At the r²SCAN level, GeSi4 (R-3m) shows a lattice parameter a of 3.878 angstrom, a c-axis lattice parameter of 47.48 angstrom, a mass density of 2.980 g/cc and an average distance from each atom to its closest neighbor of 2.363 angstrom.

At the HSE06 level, K2NiF4-type Ba2SnO4 shows a lattice parameter a of 4.152 angstrom, a c-axis lattice parameter of 13.26 angstrom, a mass density of 6.643 g/cc, an average distance from each atom to its closest neighbor of 2.229 angstrom, a shortest O–neighbor distance in the first coordination shell of 2.058 angstrom and a maximum distance from O to its first-shell neighbors of 2.076 angstrom. Experiment gives Ba2SnO4 (I4/mmm) a = 4.14, c = 13.295 Å (K2MgF4 type). Experiment gives Ba2SnO4 (I4/mmm) a density of 6.4 g/cm³ (nanostructure, experimental, nanocrystalline powder, hydrostatic in toluene).

According to r2SCAN+D3(BJ), trigonal HfSn3SSe7 (P3m1) has a lattice parameter a of 3.785 angstrom, a c-axis lattice parameter of 24.77 angstrom, a mass density of 6.047 g/cc, an average distance from each atom to its closest neighbor of 2.678 angstrom, a shortest Hf–neighbor distance in the first coordination shell of 2.675 angstrom and a maximum distance from Hf to its first-shell neighbors of 2.676 angstrom.

At the PBEsol level, rhombohedral RbClF2 (R-3m) shows a lattice parameter a of 4.598 angstrom, a c-axis lattice parameter of 16.99 angstrom, a mass density of 2.545 g/cc, an average distance from each atom to its closest neighbor of 2.106 angstrom and a mean bond length at the Cl site for 2-fold coordination of 1.867 angstrom.

According to r2SCAN+rVV10, trigonal TaWSe3Te (P3m1) (-1.5% biaxial strain in the (0001) plane) has a lattice parameter a of 3.378 angstrom, a c-axis lattice parameter of 13.42 angstrom, a mass density of 9.129 g/cc, an average distance from each atom to its closest neighbor of 2.586 angstrom, a shortest Se–neighbor distance in the first coordination shell of 2.546 angstrom and a maximum distance from Se to its first-shell neighbors of 2.555 angstrom.

At the r²SCAN level, monoclinic Cu2CdGeSeTe3 (Cm) (+0.75% biaxial strain in the (001) plane) shows a lattice parameter a of 8.658 angstrom, a unit cell dimension b of 8.677 angstrom, a c-axis lattice parameter of 7.220 angstrom, a mass density of 5.873 g/cc, an average distance from each atom to its closest neighbor of 2.520 angstrom and a shortest Te–neighbor distance in the first coordination shell of 2.568 angstrom.

According to r²SCAN, monoclinic BiNbO4 (C2/c) has a lattice parameter a of 7.175 angstrom, a unit cell dimension b of 11.26 angstrom, a c-axis lattice parameter of 5.111 angstrom, a mass density of 7.688 g/cc, an average distance from each atom to its closest neighbor of 1.974 angstrom and a β (conventional cell) of 130.1 deg. Measurements on BiNbO4 (phase not stated) find a density of 7.297 g/cm³ (from XRD lattice parameters).

At the r²SCAN level, Zn2SiO4 (I-42m) shows a lattice parameter a of 4.736 angstrom, a c-axis lattice parameter of 7.700 angstrom, a mass density of 4.286 g/cc, an average distance from each atom to its closest neighbor of 1.730 angstrom, a shortest Si–neighbor distance in the first coordination shell of 1.633 angstrom and a maximum distance from Si to its first-shell neighbors of 1.633 angstrom. When Zn2SiO4 (willemite, R-3) is measured, the density is 4 g/cm³ (specific gravity).

At the r²SCAN level, Ti3Zn2Ga (P4/mmm) (+0.75% biaxial strain in the (001) plane) shows a lattice parameter a of 2.835 angstrom, a c-axis lattice parameter of 11.45 angstrom, a mass density of 6.211 g/cc, an average distance from each atom to its closest neighbor of 2.764 angstrom, a shortest Ti–neighbor distance in the first coordination shell of 2.757 angstrom and a maximum distance from Ti to its first-shell neighbors of 2.835 angstrom.

According to r²SCAN, tetragonal BaMg2Sb2 (I4/mmm) has a lattice parameter a of 4.572 angstrom, a c-axis lattice parameter of 14.82 angstrom, a mass density of 4.604 g/cc, an average distance from each atom to its closest neighbor of 3.057 angstrom and a minimum distance from Mg to any other atom of 2.876 angstrom. In the lab, BaMg2Sb2 (Al2CaSi2 type, P-3m1) shows a density of 4.47 g/cm³ (X-ray density).

According to r²SCAN, Ge5C3 (Cm) (-1% biaxial strain in the (001) plane) has a lattice parameter a of 10.88 angstrom, a unit cell dimension b of 3.375 angstrom, a c-axis lattice parameter of 6.274 angstrom, a mass density of 5.803 g/cc, an average distance from each atom to its closest neighbor of 1.904 angstrom and a shortest C–neighbor distance in the first coordination shell of 1.559 angstrom.

At the r2SCAN+D3(BJ) level, rhombohedral In2Ga2S3Se (R3m) (-1% biaxial strain in the (0001) plane) shows a lattice parameter a of 3.736 angstrom, a c-axis lattice parameter of 48.44 angstrom, a mass density of 4.629 g/cc, an average distance from each atom to its closest neighbor of 2.449 angstrom, a shortest In–neighbor distance in the first coordination shell of 2.490 angstrom and a maximum distance from In to its first-shell neighbors of 2.784 angstrom.

At the HSE06 level, RbK3Na2As2 (P3m1) (-1% uniaxial strain along [11-20]) shows a lattice parameter a of 5.360 angstrom, a c-axis lattice parameter of 10.83 angstrom, a mass density of 2.471 g/cc, an average distance from each atom to its closest neighbor of 3.291 angstrom, a shortest As–neighbor distance in the first coordination shell of 3.070 angstrom and a maximum distance from As to its first-shell neighbors of 3.113 angstrom.

At the r²SCAN level, tetragonal HfPdNi2Ge2 (P4mm) (+3% biaxial strain in the (001) plane) shows a lattice parameter a of 3.874 angstrom, a c-axis lattice parameter of 5.991 angstrom, a mass density of 10.11 g/cc, an average distance from each atom to its closest neighbor of 2.451 angstrom, a shortest Pd–neighbor distance in the first coordination shell of 2.502 angstrom and a maximum distance from Pd to its first-shell neighbors of 3.367 angstrom.

At the r²SCAN level, tetragonal Ba2Lu2O5 (P4/mmm) (at 8 GPa) shows a lattice parameter a of 4.244 angstrom, a c-axis lattice parameter of 8.006 angstrom, a mass density of 8.113 g/cc, an average distance from each atom to its closest neighbor of 2.259 angstrom, a shortest Ba–neighbor distance in the first coordination shell of 2.716 angstrom and a maximum distance from Ba to its first-shell neighbors of 3.136 angstrom.

At the r2SCAN+rVV10 level, monoclinic WOBr3 (C2/m) (+2% uniaxial strain along [100]) shows a lattice parameter a of 13.34 angstrom, a unit cell dimension b of 3.758 angstrom, a c-axis lattice parameter of 11.35 angstrom, a mass density of 5.804 g/cc, an average distance from each atom to its closest neighbor of 2.245 angstrom and a shortest Br–neighbor distance in the first coordination shell of 2.419 angstrom. In experiments on unstrained WOBr3 (phase not stated), the density is 5.87 g/cm³.

According to r²SCAN, hexagonal RuPd5 (P-62m) has a lattice parameter a of 4.747 angstrom, a c-axis lattice parameter of 4.514 angstrom, a mass density of 11.94 g/cc and an average distance from each atom to its closest neighbor of 2.713 angstrom.

According to r²SCAN, trigonal AgAlS2 (P3m1) (+3% biaxial strain in the (0001) plane) has a lattice parameter a of 3.622 angstrom, a c-axis lattice parameter of 6.742 angstrom, a mass density of 4.312 g/cc, an average distance from each atom to its closest neighbor of 2.441 angstrom, a shortest Ag–neighbor distance in the first coordination shell of 2.429 angstrom and a maximum distance from Ag to its first-shell neighbors of 2.711 angstrom. In experiments on unstrained AgAlS2 (chalcopyrite, I-42d), the density is 3.94 g/cm³. In experiments on unstrained AgAlS2 (P3m1), a = 3.5, c = 6.84 Å (diffraction).

At the HSE06+D3 level, orthorhombic SiS2 (-3% uniaxial strain along [100]) shows a lattice parameter a of 5.398 angstrom, a unit cell dimension b of 10.35 angstrom, a c-axis lattice parameter of 5.533 angstrom, a mass density of 1.982 g/cc, an average distance from each atom to its closest neighbor of 2.125 angstrom and a shortest Si–neighbor distance in the first coordination shell of 2.125 angstrom. As measured, SiS2 (Ibam) has a = 5.564 Å (structure determination, on the paper's own axes). As measured, unstrained SiS2 (Ibam) has a density of 2020 kg/m³ (298 K).

According to r²SCAN, CuO (P42/mmc) (-1.2% uniaxial strain along [001]) has a lattice parameter a of 2.909 angstrom, a c-axis lattice parameter of 5.064 angstrom, a mass density of 6.164 g/cc, an average distance from each atom to its closest neighbor of 1.928 angstrom, a shortest O–neighbor distance in the first coordination shell of 1.928 angstrom and a maximum distance from O to its first-shell neighbors of 1.928 angstrom. Experimentally, unstrained CuO (tenorite, C2/c) has a density of 6.4 g/cm³.

According to r²SCAN, wurtzite AlN has a lattice parameter a of 3.105 angstrom, a c-axis lattice parameter of 4.975 angstrom, a mass density of 3.277 g/cc, an average distance from each atom to its closest neighbor of 1.887 angstrom and a mean bond length at the N site for 4-fold coordination of 1.890 angstrom. In experiments on AlN (P63mc), a = 3.112, c = 4.982 Å (wurtzite) and the density is 3.2 g/cm³ (theoretical density).

At the r²SCAN level, orthorhombic Cs2HgClBr3 (Immm) (-0.5% biaxial strain in the (100) plane) shows a lattice parameter a of 5.545 angstrom, a unit cell dimension b of 5.586 angstrom, a c-axis lattice parameter of 17.47 angstrom, a mass density of 4.553 g/cc, an average distance from each atom to its closest neighbor of 3.005 angstrom and a shortest Cl–neighbor distance in the first coordination shell of 2.772 angstrom.

At the r²SCAN level, orthorhombic CsHO (Cmc21) (+3% biaxial strain in the (001) plane) shows a lattice parameter a of 4.463 angstrom, a unit cell dimension b of 11.76 angstrom, a c-axis lattice parameter of 4.372 angstrom, a mass density of 4.341 g/cc, an average distance from each atom to its closest neighbor of 1.660 angstrom and a shortest H–neighbor distance in the first coordination shell of 0.970 angstrom.

At the r²SCAN level, trigonal BaIr2O6 (P-31m) shows a lattice parameter a of 5.343 angstrom, a c-axis lattice parameter of 5.525 angstrom, a mass density of 7.509 g/cc and an average distance from each atom to its closest neighbor of 2.046 angstrom.

According to r²SCAN, rhombohedral Mg4SnSe2Te3 (R3m) (-2% biaxial strain in the (0001) plane) has a lattice parameter a of 4.046 angstrom, a c-axis lattice parameter of 51.98 angstrom, a mass density of 5.115 g/cc, an average distance from each atom to its closest neighbor of 2.878 angstrom, a shortest Te–neighbor distance in the first coordination shell of 2.912 angstrom and a maximum distance from Te to its first-shell neighbors of 3.126 angstrom.

According to HSE06, SnPbGe4S2Te4 (Cm) (-1.5% biaxial strain in the (001) plane) has a lattice parameter a of 22.62 angstrom, a unit cell dimension b of 4.103 angstrom, a c-axis lattice parameter of 7.303 angstrom, a mass density of 6.119 g/cc, an average distance from each atom to its closest neighbor of 2.765 angstrom and a shortest Sn–neighbor distance in the first coordination shell of 2.664 angstrom.

According to HSE06, monoclinic GaAlB2P4 (Pm) (-0.8% biaxial strain in the (100) plane) has a lattice parameter a of 6.101 angstrom, a unit cell dimension b of 3.493 angstrom, a c-axis lattice parameter of 6.203 angstrom, a mass density of 3.211 g/cc, an average distance from each atom to its closest neighbor of 2.066 angstrom and a shortest P–neighbor distance in the first coordination shell of 1.956 angstrom.

According to r²SCAN, rhombohedral In4NP2As (R3m) (at 4 GPa) has a lattice parameter a of 3.980 angstrom, a c-axis lattice parameter of 39.47 angstrom, a mass density of 5.613 g/cc, an average distance from each atom to its closest neighbor of 2.390 angstrom, a shortest In–neighbor distance in the first coordination shell of 2.152 angstrom and a maximum distance from In to its first-shell neighbors of 2.592 angstrom.

At the HSE06 level, monoclinic InAl3AsSb3 (Cm) (+2% biaxial strain in the (001) plane) shows a lattice parameter a of 14.65 angstrom, a unit cell dimension b of 4.426 angstrom, a c-axis lattice parameter of 7.434 angstrom, a mass density of 4.462 g/cc, an average distance from each atom to its closest neighbor of 2.621 angstrom and a shortest In–neighbor distance in the first coordination shell of 2.778 angstrom.

According to r²SCAN, Pd2In3 (P-3m1) (-2% uniaxial strain along [11-20]) (remark: doubtful: the k-mesh, or the interpolation on it, may be too coarse) has a lattice parameter a of 4.557 angstrom and a c-axis lattice parameter of 5.600 angstrom. In experiments on unstrained Pd2In3 (P-3m1), a = 4.537, c = 5.508 Å.

According to r²SCAN, PtCoO2 (R-3m) (at 10 GPa) has a lattice parameter a of 2.784 angstrom, a c-axis lattice parameter of 17.73 angstrom, a mass density of 11.97 g/cc, an average distance from each atom to its closest neighbor of 1.904 angstrom, a shortest Co–neighbor distance in the first coordination shell of 1.878 angstrom and a maximum distance from Co to its first-shell neighbors of 1.878 angstrom. In the lab, PtCoO2 (delafossite, R-3m) at ambient pressure shows a = 2.82, c = 17.8 Å.

At the PBEsol level, monoclinic Ag2SiS3 (Cc) (at 2 GPa) shows a lattice parameter a of 6.432 angstrom, a unit cell dimension b of 11.99 angstrom, a c-axis lattice parameter of 6.380 angstrom, a mass density of 4.745 g/cc, an average distance from each atom to its closest neighbor of 2.220 angstrom and a shortest S–neighbor distance in the first coordination shell of 2.076 angstrom. Experimentally, Ag2SiS3 (monoclinic, P21/c) at ambient pressure has a density of 4.3988 g/cm³ (calculated from X-ray cell).